Computed values

r2SCAN-L gives TiIn$_{2}$AlO$_{6}$ (space group R3, no. 146) ((0001) biaxial strain, ε = +1%) a theoretical E$_{g}$ of 0.00 eV. DD-RSH-CAM gives SeO2 (space group C2/c) a theoretical E$_{g}$ of 5.08 eV. DD-RSH-CAM gives ordered SnS$_{1.5}$Se$_{0.5}$ (space group Pm, no. 6) a theoretical E$_{g}$ of 1.89 eV. HSE06 hybrid DFT predicts that SrHg$_{2}$InBi (space group C2/m, no. 12) ((010) biaxial strain, ε = +2%) has a theoretical E$_{g}$ of 0.00 eV. HSE06 hybrid DFT gives CsCuZnSe2 (space group Cmme) a theoretical E$_{g}$ of 3.02 eV. LAK predicts that CsNaBi$_{2}$Ti$_{4}$O$_{12}$ (space group Amm2, no. 38) has a theoretical E$_{g}$ of 3.24 eV. HISS gives Lu$_{3}$SbO$_{3}$ (space group C2/m, no. 12) (keeping the Gd$_{3}$SbO$_{3}$ lattice) a theoretical E$_{g}$ of 0.79 eV. HSE06 hybrid DFT predicts that Ba4Cu2S5O (space group C2/m) has a theoretical E$_{g}$ of 0.70 eV. HLE17 gives Hg$_{2}$Be$_{5}$S$_{7}$ (space group I$\bar{4}$m2, no. 119) a theoretical E$_{g}$ of 1.61 eV. r2SCAN meta-GGA gives AgZnBi (space group C2/m) a theoretical E$_{g}$ of 0.00 eV. r2SCAN meta-GGA gives TaTiPt$_{2}$ (space group P4/mmm, no. 123) a theoretical E$_{g}$ of 0.00 eV. HSE06 hybrid DFT predicts that TiNi$_{5}$ (space group Cmmm, no. 65) (+1.5% biaxial strain in (001), no Poisson relaxation) has a theoretical E$_{g}$ of 0.00 eV. r2SCAN meta-GGA predicts that AuAg$_{6}$ (space group R$\bar{3}$m, no. 166) (under 7.5 GPa pressure) has a theoretical E$_{g}$ of 0.00 eV. MS0 gives LiNa$_{2}$AgO$_{2}$ (space group I4/mmm, no. 139) a theoretical E$_{g}$ of 2.42 eV. HSEsol gives HfZrRu2N4 (space group P3m1) a theoretical E$_{g}$ of 0.00 eV. mBEEF predicts that Co$_{5}$Al$_{4}$ (space group I4/mmm, no. 139) ((001) biaxial strain, ε = -4.5%) has a theoretical E$_{g}$ of 0.00 eV. DFT (PBEsol) predicts that SrSnS$_{2}$ (space group Amm2, no. 38) (remark: doubtful: the gap is so narrow that the bands may be crossed or inverted) has a theoretical E$_{g}$ of 0.07 eV. DFT-LDA predicts that Hf$_{4}$MgC$_{2}$As (space group P$\bar{6}$m2, no. 187) (under uniaxial strain of +0.8% in the [0001] direction) has a theoretical E$_{g}$ of 0.00 eV. GW (G0W0@r2SCAN) predicts that ZnTe (space group P6$_{4}$22, no. 181) has a theoretical E$_{g}$ of 1.40 eV. In the lab, ZnTe (F-43m) shows a band gap of 2.39 eV (2 K). HISS predicts that Sr$_{2}$UCu$_{2}$S$_{5}$ (space group C2/m, no. 12) has a theoretical E$_{g}$ of 1.73 eV. TPSS gives HfGe (space group P63/mmc) a theoretical E$_{g}$ of 0.00 eV. Experimentally, HfGe (Pnma) has a band gap of 0 eV (metallic, no gap). evGW@r2SCAN predicts that Mg$_{4}$SSe$_{2}$Te (space group Fmm2, no. 42) has a theoretical E$_{g}$ of 4.29 eV. DFT-LDA predicts that MgZr$_{4}$Co$_{5}$ (space group P4/mmm, no. 123) has a theoretical E$_{g}$ of 0.00 eV. HLE17 gives CSe$_{2}$ (space group Pnma, no. 62) (under 8 GPa pressure) a theoretical E$_{g}$ of 1.26 eV. r2SCAN0 predicts that Mg$_{2}$P$_{2}$O$_{7}$ (space group P2$_{1}$/c, no. 14) (keeping the Fe$_{2}$P$_{2}$O$_{7}$ lattice) has a theoretical E$_{g}$ of 8.42 eV. mBEEF predicts that ordered W$_{0.5}$Mo$_{0.5}$Se$_{2}$ (space group Pm, no. 6) has a theoretical E$_{g}$ of 1.26 eV. Experiment gives W0.5Mo0.5Se2 (monolayer, P63/mmc) an optical gap of 1.57 eV (monolayer, 300 K, photoluminescence). DFT-LDA predicts that Ti$_{2}$WHf$_{3}$ (space group P4/mmm, no. 123) has a theoretical E$_{g}$ of 0.00 eV. HSEsol gives Ti$_{4}$Mn$_{2}$Rh$_{4}$Au$_{2}$Al$_{3}$Ga (space group Fmm2, no. 42) (ε = +3% along [010], all other strain components zero) a theoretical E$_{g}$ of 0.00 eV. optB88-vdW gives ZrPtSe$_{2}$Te$_{2}$ (space group P$\bar{3}$m1, no. 164) a theoretical E$_{g}$ of 0.00 eV. optB86b-vdW gives PdAuCu2In8 (space group I4/mmm) a theoretical E$_{g}$ of 0.00 eV. CAM-B3LYP predicts that Cu$_{6}$PbWTe$_{8}$ (space group F$\bar{4}$3m, no. 216) has a theoretical E$_{g}$ of 2.12 eV. DFT (PBEsol) predicts that Hf2CoNiSi2Ge2 (space group P1) (P1 order with 38% unlike pairs) has a theoretical E$_{g}$ of 0.00 eV.